1. InScS₂ (space group P6₃/mmc): r2SCAN meta-GGA V/N 22.5 Å³/atom
2. AuS (space group P21/c): DFT (PBEsol) K0 51 GPa
3. InGe₂Te₃ (space group Immm), (001)-plane biaxial strain: -1.5%: r2SCAN meta-GGA calculated band gap 0.00 eV
4. C₁₄H₁₂F₁₂I₂N₂ (space group P1̄): HSE06+D3(BJ) calculated smallest direct gap 5.325 eV
5. Co₇Rh (space group Fm3̄m): PET-OMat-S (machine-learned potential) lowest optical-branch frequency at the BZ center (negative for an imaginary mode) 96.90 cm⁻¹
6. C₁₂H₁₀Cl₂HgN₂O₄ (space group P1̄), pressure: 1.5 GPa: r²SCAN+D3(BJ) maximum first-shell bond length around nitrogen 1.336 Å, ΔV/V -7.456 %
7. ordered In₀.₅Al₀.₅BN₂ (space group I4̄2m): r2SCAN meta-GGA Debye temperature ΘD from the average sound velocity 854.9 K
8. Co₅B₂ (space group C2/c): vdW-DF (remark: doubtful: it includes the strain energy of another functional's geometry) ΔHf -0.11 eV/atom
9. YSc3In2N6 (space group Amm2), -2.4% biaxial strain in the (001) plane: AM05 (remark: doubtful) electron effective mass 0.34 mₑ
10. W2ReS4Se2 (space group Cm), at 4 GPa: r²SCAN+D3(BJ) N(E) within ~0.2 eV of EF 0.454 states/eV per atom
11. rhodochrosite (MnCO₃) (space group R3̄c), uniaxial strain ε = -2% along [0001]: r2SCAN meta-GGA (remark: doubtful) direction-averaged hole mass mh (harmonic mean) 3.446 mₑ
12. Pb₂ScLiO₆ (space group R3), constrained to the LiTiPb₂O₆ lattice: HSE06 hybrid DFT calculated smallest direct gap 2.223 eV
13. Ni₅Fe₅Co₂ (space group C2/m): r2SCAN meta-GGA ρ 8.563 g/cc, mean nearest-neighbour (NN) spacing 2.448 Å, cell parameter a 11.00 Å, b-axis length 3.621 Å, cell parameter along the c axis 7.627 Å, ∠(a, c) of the conventional cell 118.1 degrees
14. Zr₂SnTe₃Se₃ (space group P3m1): rev-vdW-DF2 calculated band gap 0.00 eV
15. Zr6P3Se4S2 (space group C2/m): r²SCAN+D3(BJ) N(E) within ~0.4 eV of EF 0.313 states/eV per atom
16. LiSr2AuO4 (space group P4/mmm): DFT (PBEsol) lowest optical-branch frequency at the BZ center (negative for an imaginary mode) 99.49 cm⁻¹
17. C₄H₆O₂ (space group P2₁/c), pressure: 1.5 GPa: evGW0@r²SCAN calculated smallest direct gap 9.088 eV
18. greenockite (CdS), uniaxial strain ε = +0.5% along [11̄00]: HSE06 hybrid DFT average transverse strain -0.187 %
19. L12 Co₃Al, (001)-plane biaxial strain: +3%: HLE17 net magnetization 1.04 Bohr magnetons per atom
20. Si₆H₁₆O₄P₂ (space group P1̄): rVV10 calculated band gap 3.35 eV
21. Hf₇Ta (space group I4/mmm): DFT (PBEsol) lowest optical-branch frequency at the BZ center (negative for an imaginary mode) -34.19 cm⁻¹
22. AlCd₄Hf₅ (space group P4/mmm), (001)-plane biaxial strain: +1.5%: DFT (PBEsol) calculated band gap 0.00 eV
23. Cd3SSe2 (space group P3m1): r2SCAN meta-GGA V/N 27.7 Å³/atom
24. CuZn₃O (space group Pm3̄m), constrained to the Ni₃CuO lattice: PET-OMat-S (machine-learned potential) VRH shear modulus G 37.19 GPa, aggregate Young's modulus Y (VRH) 105.6 GPa, elastic modulus C11 287.1 GPa, elastic modulus C12 184.1 GPa, elastic modulus C44 29.83 GPa, ν (Hill average) 0.419
25. As₂SO₅ (space group Cm), pressure: 5 GPa: DFT-LDA calculated smallest direct gap 2.874 eV
26. AuNb₅ (space group C2/m): DFT (PBEsol) (remark: without LO-TO splitting) maximum zone-center phonon frequency (no LO-TO splitting) 233 cm⁻¹
27. Sr₂Ba₂NaB₃N₆ (space group Fmmm): HSE12 calculated smallest direct gap 4.160 eV, direction-averaged hole mass mh (harmonic mean) 0.743 mₑ
28. Ta₅HfC₃Ge₃ (space group P3m1): optB88-vdW (remark: doubtful: it includes the strain energy of another functional's geometry) ΔHf 0.07 eV/atom
29. TaRhCoHg (space group I-4m2): RPA@r²SCAN ΔHf -0.09 eV/atom
30. NiSrGe₂ (space group Cmcm), (010)-plane biaxial strain: +1.2%: r2SCAN meta-GGA cell parameter a 4.459 Å, b-axis length 16.98 Å, cell parameter along the c axis 4.228 Å, ρ 6.050 g/cc, mean nearest-neighbour (NN) spacing 2.589 Å, shortest Ge nearest-neighbour distance 2.368 Å; vs lab value: NiSrGe2 (Cmcm): a = 4.429, b = 17.42, c = 4.2 Å (single crystal, single-crystal X-ray diffraction, on the paper's own axes)
31. C8H12P4 (space group P-1): B1WC calculated band gap 3.08 eV
32. ZrCaSeO₆ (space group P312): GLLB-SC electron effective mass 0.72 mₑ